Calculations on La₄O₈Pt (Cmmm) (1.5 GPa) with r2SCAN yield an average volume per atom of 14 A^3/atom.
With HISS, we obtain for CoGeMn (I4mm) (remark: doubtful: it relaxed to a cell whose proportions differ from the given one's by over 8%) a calculated E_g of 0.0 eV.
Calculations on SeSiZn (P3m1) (1 GPa) with r2SCAN yield an average volume per atom of 18 A^3/atom.
Calculations on Al₅As₅InSb (Cm) (+1.6% [010] uniaxial strain) with r2SCAN yield a calculated E_g of 1.4 eV.
With r2SCAN, we obtain for AlB₂InP₄ (P3m1) (-1.5% (0001) biaxial strain) a density of states within about 0.2 eV of the Fermi energy of 0.106 states/eV per atom, an E_strain of 5.424 meV per atom and a mean biaxial stress (tension positive) of -3.263 GPa.
Calculations on Si₂Sn₃ (R3m) with r2SCAN yield an a-axis lattice constant of 4.332 Å, a lattice parameter c of 53.01 Å, a ρ of 4.769 g cm⁻³, a mean nearest-neighbour (NN) spacing of 2.575 Å, a minimum first-shell distance around Sn of 2.590 Å and a maximum first-shell bond length around tin of 2.845 Å.
With LDA, we obtain for NiPd₄ (R-3m) (ferromagnetic configuration) a magnetization M of 0.4 Bohr magnetons per atom.
Calculations on Co₃FeMnNi₃ (C2/m) with PBEsol yield a magnetization M of 1.4 Bohr magnetons per atom.
With PET-OMat-S (machine-learned potential), we obtain for La₃Mg₃PdPt₂ (P-62m) (+1% (0001) biaxial strain) an average volume per atom of 24 A^3/atom.
Calculations on MgSn₅Te₆ (C2/m) with MACE-MPA-0 (machine-learned potential) yield a G_Hill of 20.09 GPa, a VRH Young's modulus of 50.84 GPa, a ν (Hill average) of 0.266, a polycrystalline longitudinal elastic wave velocity v_l of 3.237 km/s, an aggregate shear-wave velocity V_S of 1.829 km/s and a θ_D from the mean sound velocity of 191.0 K.
With r2SCAN, we obtain for PTaTi (Pnma) a calculated E_g of 0.0 eV.
With r2SCAN, we obtain for InPSi (R3m) a ρ of 4.054 g cm⁻³, a mean nearest-neighbour (NN) spacing of 2.424 Å, an a-axis lattice constant of 4.040 Å, a lattice parameter c of 30.22 Å and a ⟨d_NN⟩ (In site, 4-fold coordination) of 2.538 Å.
With r2SCAN+D3(BJ), we obtain for HfSe₂ (hafnium(IV) selenide) (R-3m) a calculated E_g of 0.7 eV. When HfSe2 (P-3m1) is measured, the band gap is 1.1 eV.
Calculations on CdGeP2 (P-4m2) with PBEsol yield an average volume per atom of 22 A^3/atom. In the lab, CdGeP2 (I-42d) shows a volume of 22.15 Å³/atom (diffraction).
With PBEsol, we obtain for AgCu₄Ni₃ (P2/m) a magnetization M of 0.0 Bohr magnetons per atom.
Calculations on PdSe (palladium monoselenide) (P6₃/mmc) with LDA (VWN) (remark: doubtful) yield an average electron speed at the Fermi level of 4.750 10⁵ m/s.
Calculations on GaInSe₂ (Imma) with HISS (remark: doubtful: it includes the strain energy of another functional's geometry) yield an energy difference ΔE with respect to the P4/mmm ordered configuration of -14.83 meV per atom.
Calculations on CdZn (Pm-3m) with PBEsol yield a calculated E_g of 0.0 eV.
Calculations on infinite-layer YNiO2 (P4/mmm) with HISS (remark: doubtful) yield a magnetization M of 0.2 Bohr magnetons per atom.
Calculations on H2Zn2O3 (P-3m1) with LDA yield an average volume per atom of 8 A^3/atom.
With r2SCAN, we obtain for C₂SnTa₄Zn (P-6m2) a density of states within about 0.2 eV of the Fermi energy of 0.514 states/eV per atom.
Calculations on Ru4Si3Ge (R3) (-2.4% uniaxial strain along [1-100]) with r2SCANh (remark: doubtful) yield a calculated E_g of 0.5 eV.
With PBEsol, we obtain for Fe₂Pt₇ (P-31m) an average volume per atom of 14 A^3/atom.
Calculations on Ca3STe2 (P-3m1) with AM05 yield a formation enthalpy of -1.7 eV/atom.
With r2SCAN, we obtain for MoO₁₂W₃ (Pmm2) (8 GPa) an a-axis lattice constant of 5.261 Å, a cell length b of 10.53 Å, a lattice parameter c of 3.880 Å, a ρ of 6.487 g cm⁻³, a mean nearest-neighbour (NN) spacing of 1.811 Å and a minimum first-shell distance around W of 1.758 Å.
Calculations on Cs2TlAs (Amm2) with r2SCAN yield an average volume per atom of 44 A^3/atom.
Calculations on Ag2ZnBr4 (Aem2) with PET-MAD-S 1.6 (machine-learned potential) yield an incompressibility of 17 GPa.
Calculations on MgAsP (C222) (+2.25% shear strain between [001] and [010]) with r2SCAN yield a median optical excitation energy of 4.379 eV, an E_strain of 1.091 meV per atom and a tangential stress of 0.680 GPa.
With r2SCAN, we obtain for YVO4 (I41/amd) a C33 of 319.1 GPa, a C44 of 49.99 GPa, a ν (Hill average) of 0.332, a polycrystalline longitudinal elastic wave velocity v_l of 7.073 km/s, an aggregate shear-wave velocity V_S of 3.551 km/s and a θ_D from the mean sound velocity of 500.0 K. When it is measured, the C33 is 313.7 GPa (zircon, 300 K, ultrasonic) and the C44 is 48.2 GPa (zircon, 300 K, ultrasonic). When YVO4 (I41/amd) is measured, the Poisson's ratio is 0.33 (single crystal, Nd-doped).
With HSE06, we obtain for Mg₄S₁₀SeTe (P-1) (3 GPa) a calculated E_g of 0.0 eV.
With r2SCAN, we obtain for Cd4BeS5 (I-4m2) (remark: without LO-TO splitting) an ω_max(Γ) of 505 cm-1.
Calculations on Be₄FeSn (F-43m) with PET-OMat-S (machine-learned potential) yield a polycrystalline longitudinal elastic wave velocity v_l of 6.960 km/s, an aggregate shear-wave velocity V_S of 4.126 km/s and a θ_D from the mean sound velocity of 630.0 K.